AgGaSeS (I212121); DFT (PBE); volume 23.8 Å³ per atom
Ta5Si3C Nowotny phase; DFT (r2SCAN); volume 14.4 Å³ per atom
LaBiFe2O6 (R3); r2SCAN+rVV10; volume 12.1 Å³ per atom
K3Bi2O2F5 (I4/mmm); DFT (r2SCAN); volume 16.8 Å³ per atom
NiAs-type PtPb; DFT (r2SCAN); volume 22.3 Å³ per atom [lab value: volume = 21.49 Å³/atom (diffraction)]
inverse perovskite Sc3AlC; DFT (PBE); volume 18.3 Å³ per atom
CaLaNi2Sb2 (P63/mmc); DFT (r2SCAN); volume 23.3 Å³ per atom
CsKMnAl4O9 (Cmcm); r2SCAN+U; volume 12.0 Å³ per atom
Cs4GeS4 (P42/nmc); DFT (PBE); volume 38.2 Å³ per atom
chalcopyrite-type BeSiP2; DFT (r2SCAN); volume 16.7 Å³ per atom
CaTiF5 (C2/c); r2SCAN+U; volume 14.9 Å³ per atom [lab value: volume = 14.94 Å³/atom (293 K, diffraction)]
LiBaAgS2 (P42/mmc); DFT (r2SCAN); volume 21.7 Å³ per atom